Task: estimate the r2SCAN+rVV10 result for orthorhombic Ni2YSiAs (Fmm2, #42).
Answer: N(E) within ~0.4 eV of E_F 0.487 states/eV per atom

Task: estimate the rVV10 result for ZrIBr2 (Ama2).
Answer: N(E) within ~0.4 eV of E_F 0.652 states/eV per atom, Voigt–Reuss–Hill shear modulus 10.51 GPa, modulus of elasticity (Hill average) 26.32 GPa and Poisson's ratio (Voigt–Reuss–Hill average) 0.253

Task: estimate the HSE06+D3(BJ) result for W2Ti2S7Se (P3m1) (+1.5% biaxial strain in the (0001) plane).
Answer: N(E) within ~0.4 eV of E_F 0.179 states/eV per atom, elastic strain energy 6.773 meV/atom and average in-plane stress (tensile positive) 3.981 GPa

Task: estimate the r2SCAN meta-GGA result for triclinic AlCuAgTe3 (P1, #1).
Answer: N(E) within ~0.4 eV of E_F 0.474 states/eV per atom and highest Γ-point phonon frequency of the simulation cell 317.9 cm^-1

Q: What does r2SCAN+SOC give for monoclinic Pb3NbTi2Mg6 (C2/m, #12)?
A: The N(E) within ~0.4 eV of E_F is 0.606 states/eV per atom and the ΔH_mix relative to Mg2TiPb (P4/mmm) and Mg2NbPb (P4/mmm) is -0.817 meV/atom.

Task: estimate the HSEsol result for monoclinic ZrCu2Te3 (C2/m, #12) (6 GPa).
Answer: N(E) within ~0.4 eV of E_F 0.061 states/eV per atom

Q: What does HSE06 hybrid DFT give for tetragonal Al3CuRu2 (P4/mmm, #123)?
A: The N(E) within ~0.4 eV of E_F is 0.206 states/eV per atom.

Q: What does HSE06 hybrid DFT give for triclinic Sn2Ge4Si3C3 (P1, #1)?
A: The N(E) within ~0.4 eV of E_F is 0.065 states/eV per atom and the ΔH_mix relative to Ge2SiC (R3m) and Sn2SiC (R3m) is 21.73 meV/atom.

Q: What does vdW-DF-C09 give for CuAu-type PtNi?
A: The N(E) within ~0.4 eV of E_F is 1.535 states/eV per atom, the spin polarization ratio near the Fermi energy is -36.16 % and the max. atomic spin moment m_s is 0.718 μ_B.
Measurements on Ni0.5Pt0.5 (alloy, Fm-3m) find an ordered moment of 0.28 μB (for Ni, magnetic diffuse neutron scattering).

Task: estimate the AM05 result for trigonal Cu2Ag2Sr3P4 (P-3m1, #164).
Answer: N(E) within ~0.4 eV of E_F 0.383 states/eV per atom

Q: What does DFT (PBEsol) give for orthorhombic Cu2Pd2Pt2FeCr (C222, #21) (remark: not the ground state)?
A: The N(E) within ~0.4 eV of E_F is 0.750 states/eV per atom, the spin polarization ratio near the Fermi energy is 20.18 %, the Voigt–Reuss–Hill shear modulus is 85.46 GPa, the modulus of elasticity (Hill average) is 225.3 GPa, the highest Γ-point phonon frequency of the simulation cell is 258.3 cm^-1 and the max. atomic spin moment m_s is 3.175 μ_B.

Q: What does DFT (PBEsol) give for VPd3 (R-3m)?
A: The N(E) within ~0.4 eV of E_F is 1.004 states/eV per atom, the spin polarization ratio near the Fermi energy is 75.69 % and the max. atomic spin moment m_s is 1.313 μ_B.

Q: What does r2SCAN meta-GGA give for monoclinic NiCo2Si3P6 (C2, #5) (4 GPa)?
A: The N(E) within ~0.4 eV of E_F is 0.442 states/eV per atom.

Task: estimate the r2SCAN meta-GGA result for tetragonal Ti2ZrScSb2 (I4mm, #107).
Answer: N(E) within ~0.4 eV of E_F 0.810 states/eV per atom and highest Γ-point phonon frequency of the simulation cell 289.2 cm^-1

Task: estimate the r2SCAN meta-GGA result for TaNb5C6 (P-6).
Answer: N(E) within ~0.4 eV of E_F 0.488 states/eV per atom and highest Γ-point phonon frequency of the simulation cell 784.0 cm^-1

Q: What does HSE06 hybrid DFT give for tetragonal SnLa4Se2S (I4/mmm, #139)?
A: The N(E) within ~0.4 eV of E_F is 0.350 states/eV per atom, the Voigt–Reuss–Hill shear modulus is 37.83 GPa, the modulus of elasticity (Hill average) is 95.48 GPa, the C11 is 159.8 GPa, the C12 is 17.76 GPa and the C13 is 18.93 GPa.